Computed values

Q: What does rev-vdW-DF2 give for PtSiCSn (space group P3m1, No. 156) (external pressure of 9 GPa)?
A: The DOS within ~0.2 eV of E_F is 0.305 states/eV per atom.

Task: estimate the SevenNet-l3i5+D3(BJ) (machine-learned potential) result for YSc₄GaN₆ (space group P4mm, No. 99) ([001] axis strained by +2%, remaining dimensions unchanged).
Answer: energy relative to the unstrained structure 3.196 meV per atom and σ_uniaxial (tensile > 0) 4.089 GPa

Q: What does PBE0@PBE give for beta-trisilicon tetranitride (P63 starting geometry)?
A: The theoretical direct gap E_g,dir is 6.674 eV.
In the lab, Si3N4 (Fd-3m) shows a band gap of 5.05 eV.

Task: estimate the GGA-PBE result for NbWSi₄ (space group Amm2, No. 38) ((010) biaxial strain, ε = +2.25%).
Answer: longest Nb bond length in the first coordination shell 2.792 Å and strain perpendicular to the (010) plane -2.252 %

Q: What does GGA-PBEsol give for Ag2CuSn (space group Pmn21) (at 12 GPa)?
A: The mean atomic volume is 15.4 Å3/atom.

Q: What does GGA-PBEsol give for Cu2Co3Ni3 (space group P-4m2)?
A: The formation enthalpy is 0.10 eV per atom.

Task: estimate the GGA-PBE result for hexagonal lanthanum oxysulphide (space group P3̄m1, No. 164) (under +2.25% shear between [112̄0] and [11̄00]).
Answer: theoretical direct gap E_g,dir 3.170 eV

Q: What does GGA-PBEsol give for AlScInN3 (space group Imm2)?
A: The mean atomic volume is 10.8 Å3/atom.

Q: What does GGA-PBEsol give for ordered Ge₀.₃₇₅Si₀.₆₂₅ (space group P3m1, No. 156) (under +3.38% shear between [11̄00] and [0001])?
A: The mean NN distance is 2.379 Å, the smallest first-neighbour distance of silicon is 2.365 Å and the longest Si bond length in the first coordination shell is 2.422 Å.

Task: estimate the GFN1-xTB (tight binding) result for Nb₃ReS₄Se₄ (space group P3m1, No. 156) (external pressure of 4 GPa).
Answer: DOS within ~0.4 eV of E_F 0.950 states/eV per atom

Task: estimate the GGA-PBEsol result for ScTaCd2As2 (space group F222) (remark: doubtful).
Answer: mass density 9.026 g/cm3

Task: estimate the LDA result for indium triiodide (InI₃) (space group P2₁/c, No. 14) ((001) biaxial strain, ε = -1.5%).
Answer: energy relative to the unstrained structure 1.137 meV per atom and avg. in-plane stress (+ = tension) -0.329 GPa

Task: estimate the GGA-PBEsol result for hafnium dioxide (HfO₂) (space group Pca2₁, No. 29) (+2.4% (010) biaxial strain, out-of-plane dimension fixed) (remark: without LO-TO splitting).
Answer: highest Γ-point phonon frequency 713 1/cm
Measurements on unstrained HfO2 (P21/c) find a highest zone-centre phonon of 773 cm⁻¹ (Raman scattering).

Q: What does GGA-PBEsol give for In₃AuSn (space group Cm, No. 8) ((001) biaxial strain, ε = -2.4%)?
A: The lattice constant a is 21.63 Å, the unit-cell edge length b is 3.413 Å, the c is 3.201 Å, the mass density is 9.279 g/cm3, the mean NN distance is 2.983 Å and the smallest first-neighbour distance of tin is 3.088 Å.

Q: What does MACE-MPA-0 (machine-learned potential) give for NbV (space group Cmmm, No. 65) ((010) biaxial strain, ε = +1.2%)?
A: The mean atomic volume is 16.1 Å3/atom.

Task: estimate the GGA-PBE result for Mg₄HfSiO₈ (space group C2/m, No. 12) (under uniaxial strain of -1% in the [010] direction).
Answer: mean atomic volume 10.9 Å3/atom